Simulation summary

compound  space group  case  method  V/N [Å^3/atom]  lab value
CIF3  Cmc21  +1.5% biaxial strain in the (010) plane  rev-vdW-DF2  20.9  -
orthorhombic HfZrTa$_2$NbC$_5$  Imm2, #44  (001) in-plane biaxial strain of +1.5%  r2SCAN  12.0  -
In4GaAsSb4  Imm2  -  SOGGA  31.7  -
tetragonal Sr$_4$BaS$_5$  I4/mmm, #139  -  MS2  28.7  -
trigonal NbSeS  P3m1, #156  -  GFN1-xTB (tight binding)  16.1  -
hexagonal NiSn$_8$  P$\bar{6}$2m, #189  -  r2SCAN+rVV10  25.0  -
tetragonal Mn$_2$IrNi$_3$Ga$_2$  P$\bar{4}$m2, #115  -  r2SCAN  12.6  -
tetragonal AgInS$_2$  -  (001) in-plane biaxial strain of +0.75%  PET-OMAD-S (machine-learned potential)  24.0  unstrained AgInS2 (I-42d): volume = 24.16 Å³/atom (diffraction)
tetragonal ZnRhSi$_2$  P4/nmm, #129  -  HSE06  14.5  -
L12 TiAl3  Pm-3m  -2% uniaxial strain along [110]  LDA  14.8  -
Ta2ZnBr6  C2/m  -  r2SCAN+D3(BJ)  24.2  -
rhombohedral CdBiSeS  R3m, #160  -  PET-OMat-S (machine-learned potential)  25.5  -
hexagonal ScTiZr$_6$  P$\bar{6}$m2, #187  -  r2SCAN  22.7  -
monoclinic Te$_2$O$_2$SeS  Pm, #6  (001) in-plane biaxial strain of +2%  HSE06+D3  20.7  -
tetragonal Zn$_3$Se$_2$Te  I$\bar{4}$m2, #119  +3% uniaxial strain parallel to [100]  r2SCAN  24.9  -
monoclinic C$_7$H$_4$BrNO  P2$_1$, #4  -  HSE06+D3  12.0  volume = 11.71 Å³/atom (100 K, diffraction)